With PBE, we obtain for Zr2Lu2BS3 (space group No. 164) a bulk modulus B of 116 GPa. With r2SCAN, we obtain for CoCr3Ba2As4 (space group No. 12) a net spin moment of 0.9 Bohr magnetons per atom. With PBE, we obtain for ZnPd2Hf2 (space group No. 127) an E_f of -0.5 eV/atom. Experimentally, LaNbO4 (C2/c) has a volume of 13.95 Å³/atom (diffraction). With r2SCAN+rVV10, we obtain for LaNbO4 (space group I41/a) a mean atomic volume of 14 Å^3/atom. With r2SCAN, we obtain for ordered Sn2GeSb0.5As1.5 (space group No. 156) a density of 5.44 g/cm3, a formation energy with respect to competing phases of 38 meV/atom, a cohesion energy of 3.20 eV/atom and a DOS at E_F of 0.022 per eV per atom. With HSE06, we obtain for CsCl-type RbI a net spin moment of 0.0 Bohr magnetons per atom. With r2SCAN+U+rVV10, we obtain for Co10Ge3O16 (space group R-3m) a maximum local magnetic moment of 2.62 Bohr magnetons, a J_s of 0.47 T and a ferromagnetic stabilization energy relative to the lowest competing magnetic order of -38 meV per magnetic atom. Calculations on Gd2Mg7Ru (space group P4/mmm) with r2SCAN (remark: the magnetic order is undecided) yield a maximum local magnetic moment of 7.12 Bohr magnetons, a J_s of 0.71 T, an absolute DOS spin polarization at E_F of 11 % and a ferromagnetic stabilization energy relative to the lowest competing magnetic order of 0.0 meV per magnetic atom.